Simulation summary

[revPBE] B1 RbI: average high-frequency dielectric constant = 2.534, static refractive index n(0) averaged over directions = 1.592, Δn (ne − no) = 0.000; vs lab value: electronic permittivity = 2.61 (rock salt), refractive index = 1.647 (single crystal, at 589 nm, 298 K)
[r²SCAN+D3(BJ)-ATM] MgO (Fm-3m): average high-frequency dielectric constant = 2.988; vs lab value: electronic permittivity = 2.95 (rocksalt, single crystal, 295 K, infrared reflectance)
[GGA-PBE] rutile HfO2: average high-frequency dielectric constant = 4.568, static refractive index n(0) averaged over directions = 2.137, Δn (ne − no) = 0.130; vs lab value: HfO2 (phase not stated): electronic permittivity = 4 (from refractive index squared), refractive index = 1.95 (infrared)
[GGA-PBE] Zr3Sn3N8 (P-6) (remark: doubtful): average high-frequency dielectric constant = 6.367
[GGA-PBE] NaCl-type NaBr, pressure: 2 GPa: average high-frequency dielectric constant = 2.926, static refractive index n(0) averaged over directions = 1.711, Δn (ne − no) = 0.000; vs lab value: NaBr (B1, Fm-3m) at ambient pressure: refractive index = 1.6412 (at 589 nm); NaBr (Fm-3m) at ambient pressure: electronic permittivity = 2.6 (table mostly at 300 K)
[GGA-PBEsol] Cd4HgS5 (Imm2) (remark: doubtful): average high-frequency dielectric constant = 7.305
[DFT-LDA] GaAlN2 (P3m1): average high-frequency dielectric constant = 5.161, static refractive index n(0) averaged over directions = 2.272, Δn (ne − no) = 0.037; vs lab value: Al0.5Ga0.5N (alloy, P63mc): electronic permittivity = 4.4 (film, in the basal plane, infrared ellipsometry)
[GGA-PBEsol] ScAlN2 (P4/mmm), under biaxial strain of +2.4% in the (100) plane, other dimensions fixed (remark: doubtful): average high-frequency dielectric constant = 10.24
[DFT-LDA] c-BN: average high-frequency dielectric constant = 4.542, static refractive index n(0) averaged over directions = 2.131, Δn (ne − no) = 0.000; vs lab value: electronic permittivity = 4.5 (zincblende), refractive index = 2.117 (cubic (zincblende), at 589 nm, 300 K); BN (hexagonal layered (hBN), P63/mmc): size of the birefringence = 0.9 (single crystal, at 250 nm, optically negative, imaging spectroscopic ellipsometry)
[GGA-PBEsol] natisite-type Li2TiSiO5, (001) plane strained biaxially by +1.5%: average high-frequency dielectric constant = 3.645, static refractive index n(0) averaged over directions = 1.909, Δn (ne − no) = -0.057
[GGA-PBEsol] spinel CdY2S4 (remark: doubtful): average high-frequency dielectric constant = 6.449, static refractive index n(0) averaged over directions = 2.539
[GGA-PBE] Na3SI (Pm-3m), relaxed from the R32 structure: average high-frequency dielectric constant = 3.409, static refractive index n(0) averaged over directions = 1.847, Δn (ne − no) = 0.000